{"compound": "TlMg2Li", "space_group": "Fm-3m, #225", "method": "r2SCAN", "lattice constant a [Å]": 6.887, "density [g/cm³]": 5.286, "mean distance to the nearest neighbour [Å]": 2.982, "measured": "a = 6.837 Å (diffraction)"}
{"compound": "AgSe3", "space_group": "Im-3m, #229", "method": "PBE", "remark": "without LO-TO splitting", "top optical phonon [cm-1]": 155}
{"compound": "β-Ti3Au", "space_group": "Pm-3n", "system": "+1.6% biaxial strain in the (001) plane", "method": "r2SCAN", "volume [Å³/atom]": 16.8, "measured": "unstrained Ti3Au (Pm-3n): volume = 16.54 Å³/atom (diffraction)"}
{"compound": "strontium stannate (SrSnO3)", "space_group": "R-3, #148", "system": "cell parameters taken from CdSnO3", "method": "PBE0@PBE", "computed band gap [eV]": 5.74, "measured": "unstrained SrSnO3 (Pnma): band gap = 4.0 eV (approximate value)"}
{"compound": "CoRuMn2Ge2", "space_group": "P-6m2, #187", "method": "PBEsol", "volume [Å³/atom]": 12.5}
{"compound": "VTaSe5", "space_group": "Pmc21, #26", "method": "LAK", "density of states within about 0.4 eV of the Fermi level [states/eV per atom]": 0.378, "spin polarisation near the Fermi level [%]": 29.78, "largest spin moment on one atom [μB]": 1.536}
{"compound": "Ta3V8W", "space_group": "R3m", "method": "LAK", "density of states within about 0.4 eV of the Fermi level [states/eV per atom]": 0.725}
{"compound": "HfZrTi2O8", "space_group": "C222", "system": "-2% biaxial strain in the (100) plane", "method": "r2SCAN", "longest distance from Zr to its first shell of neighbours [Å]": 2.147, "strain normal to the (100) plane [%]": 2.342}
{"compound": "Ti4CaSrBa2O12", "space_group": "I4/mmm, #139", "system": "(110) plane strained biaxially by +2%, remaining dimensions unchanged", "method": "PBE", "computed band gap [eV]": 1.75}
{"compound": "rock-salt ZnTe", "space_group": "Fm-3m", "method": "r2SCAN", "density of states within about 0.2 eV of the Fermi level [states/eV per atom]": 0.433, "mean Fermi velocity [10⁵ m/s]": 6.158}
{"compound": "W2MoSi6", "space_group": "C2/m", "system": "-1.2% uniaxial strain along [001]", "method": "PBE", "lattice constant a [Å]": 8.500, "lattice constant b [Å]": 3.237, "lattice constant c [Å]": 9.561, "density [g/cm³]": 8.608, "mean distance to the nearest neighbour [Å]": 2.609, "shortest distance from W to its first shell of neighbours [Å]": 2.618}
{"compound": "Ag2Ga", "space_group": "P-62m", "system": "+1% biaxial strain in the (0001) plane, other dimensions held", "method": "PET-OMat-S (machine-learned potential)", "energy relative to the unstrained cell [meV/atom]": 1.984, "mean in-plane stress, positive in tension [GPa]": 1.792}
{"compound": "β-Si3N4", "space_group": "P63/m", "method": "SevenNet-0+D3(BJ) (machine-learned potential)", "energy of formation [eV/atom]": -1.27, "measured": "formation enthalpy = -828 kJ/mol, or -1.226 eV/atom (powder, 298.15 K, fluorine combustion calorimetry)"}
{"compound": "SnCuO2", "system": "freestanding sheet, biaxial strain ε∥ = +0.75%", "method": "PBE", "remark": "doubtful", "work function [eV]": 5.19}
{"compound": "rock-salt TiN", "space_group": "Fm-3m", "system": "+0.75% uniaxial strain along [110]", "method": "PET-OMAD-S (machine-learned potential)", "lowest optical phonon at the zone centre (negative if imaginary) [cm⁻¹]": 528.4}
{"compound": "WV", "space_group": "R-3m, #166", "method": "PET-OMat-S (machine-learned potential)", "energy of formation [eV/atom]": 0.29}
{"compound": "In3GaSb2Bi2", "space_group": "Cm, #8", "method": "PET-OMat-S (machine-learned potential)", "shear modulus (Hill average) [GPa]": 16.37, "Young's modulus (Hill average) [GPa]": 42.19}
{"compound": "rhombohedral LAO", "space_group": "R-3c, #167", "system": "uniaxial [11-20] strain of +1.5%", "method": "MACE-MPA-0 (machine-learned potential)", "energy relative to the unstrained cell [meV/atom]": 2.006, "uniaxial stress, positive in tension [GPa]": 4.039}
{"compound": "germania (GeO2)", "space_group": "C2221, #20", "method": "PBEsol", "energy of formation [eV/atom]": -1.67, "measured": "GeO2 (phase not stated): formation enthalpy = -580 kJ/mol (298 K)"}
{"compound": "Ta3CN2", "space_group": "Imm2, #44", "system": "+1% (001) biaxial strain", "method": "PBEsol", "volume [Å³/atom]": 11.6}
{"compound": "PbSiS4", "space_group": "I-4, #82", "system": "at a pressure of 3 GPa", "method": "rev-vdW-DF2", "mean electron mass [m_e]": 0.36}
{"compound": "Ta2O5", "space_group": "I4/mmm", "method": "revPBE", "remark": "doubtful: it includes the strain energy of another functional's geometry", "energy relative to the Pmm2 structure [meV/atom]": 29.16}
{"compound": "Li2PbMgAsPO8", "space_group": "P3", "method": "HSE06", "computed smallest direct gap [eV]": 6.221}
{"compound": "Ge2Si", "space_group": "C2/m, #12", "system": "-0.5% (001) biaxial strain", "method": "PBE", "energy relative to the unstrained cell [meV/atom]": 0.529, "mean in-plane stress, positive in tension [GPa]": -0.774}
{"compound": "Ir2Au2Ga3Al3", "space_group": "Pm", "method": "r2SCAN", "remark": "doubtful: it includes the strain energy of another functional's geometry", "energy of formation [eV/atom]": -0.54}
{"compound": "GeBiGaS4", "space_group": "R3m, #160", "method": "LDA", "energy of formation [eV/atom]": -0.44}
{"compound": "Sr2AlNbO6", "space_group": "P4/mmm", "system": "+1.5% uniaxial strain along [100]", "method": "PBEsol", "volume [Å³/atom]": 12.0}
{"compound": "alpha-tantalum", "system": "+2% (001) biaxial strain", "method": "PBEsol", "density of states within about 0.2 eV of the Fermi level [states/eV per atom]": 1.347, "mean Fermi velocity [10⁵ m/s]": 5.888, "energy relative to the unstrained cell [meV/atom]": 11.27, "mean in-plane stress, positive in tension [GPa]": 4.990}
{"compound": "zincblende SiGe", "method": "GW (G₀W₀@PBE)", "computed smallest direct gap [eV]": 2.537}
{"compound": "TaMo5N6", "space_group": "C2/m", "system": "-1.2% uniaxial strain along [010]", "method": "PBEsol", "density of states within about 0.4 eV of the Fermi level [states/eV per atom]": 0.429, "energy relative to the unstrained cell [meV/atom]": 2.217, "uniaxial stress, positive in tension [GPa]": -5.930}
{"compound": "VWC2", "space_group": "P3m1, #156", "method": "PBEsol", "energy of formation [eV/atom]": 0.30}
{"compound": "h-boron nitride", "space_group": "P63/mmc, #194", "system": "uniaxial [1-100] strain of +2%", "method": "HSE06@PBE", "computed smallest direct gap [eV]": 4.760, "measured": "BN (hexagonal (layered), P63/mmc): smallest direct gap = 6.42 eV (film, 300 K, photocurrent excitation spectroscopy)"}